Calculated properties

Task: estimate the DFT-r2SCAN result for Au$_{2}$Co$_{3}$Ta$_{4}$(0 0 1) surface (space group I4/mmm, no. 139).
Answer: surface energy γ 1.08 J/m2

Q: What does DFT-HSE06 give for Ge$_{6}$Ir$_{4}$Te$_{3}$Se$_{3}$ (space group R$\bar{3}$, no. 148)?
A: The theoretical E$_{gap}$ is 1.31 eV.

Q: What does DFT-r2SCAN give for L12 Rh$_{3}$Hf?
A: The G-modulus is 126 GPa and the modulus of elasticity is 321 GPa.

Task: estimate the DFT-r2SCAN result for Ce$_{2}$AsO$_{2}$ (space group P6$_{3}$/mmc, no. 194).
Answer: compression modulus 112 GPa

Task: estimate the HSE06+D3 result for SnCaTe$_{2}$ (space group Cmcm, no. 63).
Answer: ΔH$_{f}$ -1.05 eV per atom

Q: What does r2SCAN+rVV10 give for SrAu2 (space group P6/mmm)?
A: The magnetic moment per atom is 0.00 μ_B/atom.

Task: estimate the DFT-HSE06 result for Zr$_{2}$CaLi$_{2}$N$_{4}$ (space group R$\bar{3}$m, no. 166).
Answer: theoretical smallest direct gap 2.72 eV and theoretical SOC-corrected band gap 1.96 eV

Q: What does DFT-HSE06 give for IrGa$_{2}$Cu$_{3}$O$_{6}$ (space group C2/m, no. 12)?
A: The theoretical smallest direct gap is 2.81 eV.

Q: What does a search for surface states (r2SCAN+rVV10) give for PoO(TeO3) (space group C2/c) (remark: may differ on a face or cut of like energy)?
A: The theoretical surface electronic gap from a semilocal exchange-correlation functional is 3.06 eV.

Q: What does DFT-r2SCAN give for Ba$_{4}$Li$_{2}$OF$_{8}$ (space group P4/mmm, no. 123)?
A: The magnetic moment per atom is 0.00 μ_B/atom.

Task: estimate the DFT-r2SCAN result for CeB$_{2}$C$_{2}$ (space group P4/mbm, no. 127).
Answer: cell volume per atom 11.0 Å3/atom
Measurements on it find a volume of 11.22 Å³/atom (diffraction).

Q: What does DFT-r2SCAN give for VPdCuO$_{6}$ (space group P$\bar{4}$2$_{1}$m, no. 113)?
A: The D$_{calc}$ is 5.86 g/cm3, the E$_{hull}$ (compound itself excluded from the hull) is 94 meV per atom, the E$_{coh}$ per atom is 4.51 eV per atom and the N(E$_{F}$) is 0.22 per eV per atom.

Task: estimate the DFT-r2SCAN result for Al$_{6}$TlZr$_{6}$C$_{9}$Sb$_{2}$ (space group P$\bar{3}$m1, no. 164).
Answer: magnetic moment per atom 0.00 μ_B/atom

Task: estimate the DFT-r2SCAN result for PdNiMo (space group Pmmn, no. 59).
Answer: D$_{calc}$ 10.74 g/cm3, E$_{hull}$ (compound itself excluded from the hull) 29 meV per atom, E$_{coh}$ per atom 4.83 eV per atom and N(E$_{F}$) 0.65 per eV per atom

Task: estimate the DFT-r2SCAN result for MoAs$_{2}$Se(1 0 1) surface (space group P$\bar{1}$, no. 2).
Answer: surface energy γ 0.49 J/m2

Task: estimate the DFT-HSE06 result for MoSnGdI$_{7}$O$_{24}$ (space group P1, no. 1).
Answer: theoretical E$_{gap}$ 3.79 eV

Task: estimate the HSEsol result for ZnSrO$_{2}$ (space group Pnma, no. 62).
Answer: theoretical smallest direct gap 3.92 eV, D$_{calc}$ 5.75 g/cm3 and E$_{hull}$ (compound itself excluded from the hull) -10 meV per atom
In experiments on ZnSrO2 (Pnma), the band gap is 3.95 eV (nanostructure, optical absorption edge).

Task: estimate the DFT-HSE06 result for barium oxyapatite (Ba$_{10}$O$_{25}$P$_{6}$).
Answer: theoretical smallest direct gap 3.82 eV and theoretical SOC-corrected band gap 3.80 eV

Q: What does DFT-r2SCAN give for SrRhAl4 (space group P4/nbm)?
A: The D$_{calc}$ is 3.65 g/cm3, the E$_{coh}$ per atom is 3.92 eV per atom and the N(E$_{F}$) is 0.561 per eV per atom.

Q: What does DFT-PBEsol give for Zr$_{3}$MgYN$_{5}$ (space group C2/m, no. 12)?
A: The G-modulus is 147 GPa and the modulus of elasticity is 359 GPa.

Q: What does DFT-PBEsol give for In7Zr10N15 (space group P-3m1)?
A: The ΔH$_{f}$ is -1.18 eV per atom.

Q: What does DFT-r2SCAN give for Ti$_{2}$La$_{2}$Na$_{2}$GeO$_{10}$ (space group I4/mmm, no. 139)?
A: The magnetic moment per atom is 0.00 μ_B/atom.

Q: What does DD-RSH-CAM with spin-orbit coupling give for Sb$_{2}$TeS$_{2}$ (space group R3m, no. 160)?
A: The theoretical minimum direct energy gap less the fundamental gap with the dielectric-dependent range-separated hybrid DD-RSH-CAM is 0.07 eV.

Task: estimate the DFT-r2SCAN result for NaDyMgSe3 (space group P21/c).
Answer: D$_{calc}$ 5.15 g/cm3 and E$_{hull}$ (compound itself excluded from the hull) 39 meV per atom

Task: estimate the r2SCAN+rVV10 result for InTe (space group R3m).
Answer: magnetic moment per atom 0.00 μ_B/atom

Task: estimate the DFT-r2SCAN result for Ni$_{2}$As (space group P4/nmm, no. 129).
Answer: ΔH$_{f}$ -0.21 eV per atom

Q: What does r2SCAN+rVV10 give for Sc2Hf3S9 (space group P-3m1)?
A: The ΔH$_{f}$ is -1.92 eV per atom.

Task: estimate the the study of a defect (r2SCAN+rVV10, along one configuration coordinate) result for phosphorus on the sulfur site (PS) in Al$_{2}$Hg$_{3}$Mg$_{2}$Li$_{2}$S$_{9}$ (space group Cm, no. 8).
Answer: acceptor emission bandwidth at RT 0.44 eV and defect electron-phonon coupling strength (Huang-Rhys S) 16.9

Task: estimate the r2SCAN+rVV10 result for Zr$_{3}$C$_{2}$(0001) surface (space group R$\bar{3}$m, no. 166).
Answer: surface energy γ 1.66 J/m2

Task: estimate the DFT-r2SCAN result for Rh$_{5}$Ge$_{3}$(0001) surface (space group R$\bar{3}$m, no. 166).
Answer: vacuum work function 4.96 eV

Q: What does DFT-r2SCAN give for BaSiO$_{3}$ (space group P6$_{3}$/mmc, no. 194)?
A: The energy separation to the next conduction band at the CBM is 0.00 eV, the minimum energy spacing between the highest and second-highest valence bands near the band edge is 0.63 eV, the smallest principal effective mass of holes is 2.16 m₀, the m$_{h}$* along the heaviest direction is 3.97 m₀, the energy separation between the VBM and the opposite-spin valence band edge is 0.00 eV and the splitting between the top two valence bands at the VBM is 0.79 eV.

Q: What does an estimate of Ce³⁺'s light (PBEsol ΔSCF and a learned potential's force constants, scaled to measurement) give for high-temperature YBO$_{3}$ (space group C2/c, no. 15)?
A: The estimated Ce³⁺ 5d–4f photoluminescence (PL) energy is 3.53 eV.